Simulation summary

Task: estimate the r2SCAN result for α-Pd₃Nb (+1.2% biaxial strain in the (001) plane).
Answer: cell volume per atom 15 Å³ per atom
Measurements on unstrained Pd3Nb (I4/mmm) find a volume of 15.01 Å³/atom (diffraction).

Q: What does r2SCAN give for Al₃Cu₃Ir (R3m)?
A: The DOS within ~0.2 eV of E_F is 0.334 states/eV per atom.

Task: estimate the r2SCAN result for SnTi₂PbO₆ (Fm3̄m).
Answer: hole effective mass m_h* harmonically averaged over directions 0.421 mₑ

Task: estimate the PBEsol result for Ba2InBi5 (I4mm) (-2.4% uniaxial strain along [110]).
Answer: average transverse strain 1.042 %